{"compound": "Pt4PdNi7", "space_group": "P-1, triclinic", "method": "PET-OMat-S (machine-learned potential)", "average volume per atom [A^3/atom]": 12.9}
{"compound": "AgCuBr6", "space_group": "R-3, rhombohedral", "method": "vdW-DF3-opt2", "average volume per atom [A^3/atom]": 25.8}
{"compound": "CuGa2SbSe2", "space_group": "I-4m2, tetragonal", "method": "MS2", "average volume per atom [A^3/atom]": 24.0}
{"compound": "VZnGa", "space_group": "P63/mmc", "system": "at 3 GPa", "method": "HSE06 hybrid DFT", "remark": "doubtful", "average volume per atom [A^3/atom]": 14.6}
{"compound": "6H-ZnS", "system": "+2% isotropic strain within the (10-10) plane", "method": "Stillinger-Weber (force field)", "average volume per atom [A^3/atom]": 20.1, "experiment": "unstrained ZnS (10-layer polytype, P63mc): volume 19.76 Å³/atom (diffraction)"}
{"compound": "P2O2Te", "space_group": "I4/mmm", "method": "SCAN+rVV10", "average volume per atom [A^3/atom]": 13.9}
{"compound": "HfZr5GaSb2", "space_group": "Amm2, orthorhombic", "system": "-1% isotropic strain within the (001) plane", "method": "PET-OMAD-S (machine-learned potential)", "average volume per atom [A^3/atom]": 21.0}
{"compound": "Tl-2212 (Ba2CaCu2Tl2O8)", "system": "P = 16 GPa", "method": "DFT (PBEsol)", "average volume per atom [A^3/atom]": 12.8, "experiment": "Ba2CaCu2Tl2O8 (I4/mmm) at ambient pressure: volume 14.52 Å³/atom (diffraction)"}
{"compound": "WC-type MoC", "system": "+0.75% isotropic strain within the (0001) plane", "method": "DFT-LDA", "average volume per atom [A^3/atom]": 10.1}
{"compound": "Pb3GeSe4", "space_group": "Pm, monoclinic", "system": "atomic ordering with Pm symmetry", "method": "r2SCAN+rVV10", "average volume per atom [A^3/atom]": 29.9}
{"compound": "NbAl6", "space_group": "C2/m", "system": "-0.8% uniaxial strain along [001]", "method": "DFT (PBEsol)", "average volume per atom [A^3/atom]": 16.3}
{"compound": "SrSi2-type BaSi2", "system": "P = 4.5 GPa", "method": "r2SCAN meta-GGA", "average volume per atom [A^3/atom]": 23.8, "experiment": "BaSi2 (P-3m1) at ambient pressure: volume 25.20 Å³/atom (diffraction)"}